When Pd2CuAs (Fm-3m) is calculated with vdW-DF, the calculated energy gap is 0.00 eV.

We ran LDA on CaCdO2 (Pnma) and found that its calculated minimum vertical band gap is 0.788 eV. Measurements on Cd0.5Ca0.5O (alloy, Fm-3m) find an optical gap of 2.83 eV.

When rhombohedral AlSe (aluminum selenide) (R-3m) is calculated with r2SCAN+D3(BJ), the volume is 25.0 A^3/atom.

When orthorhombic Nb-Mo-Cu-Al compound Nb₃Mo₃CuAl (Pmm2) is calculated with r²SCAN, the volume is 15.9 A^3/atom.

We ran GGA-PBEsol on tetragonal Au-Ag-Zn compound Au₂AgZn (P4/mmm) and found that its volume is 16.0 A^3/atom.

We ran mBEEF on rhombohedral KMg₂Cd₂As₃ (potassium magnesium cadmium arsenide) (R-3m) and found that its volume is 25.7 A^3/atom.

When Sr2HfTe4 (Pbam) is calculated with SevenNet-l3i5+D3(BJ) (machine-learned potential), the bulk modulus K is 38 GPa.

When BaPdLiGa (R3m) is calculated with HSE, the density of states N(E) averaged over approximately EF ± 0.2 eV is 0.657 states/eV per atom, the mean magnitude of the group velocity on the Fermi surface is 3.863 10⁵ m/s, the arithmetic mean of the Voigt and Reuss shear moduli is 12.77 GPa, the aggregate Young's modulus Y (VRH) is 34.60 GPa, the elastic stiffness constant C11 is 77.94 GPa and the elastic stiffness constant C12 is 44.35 GPa.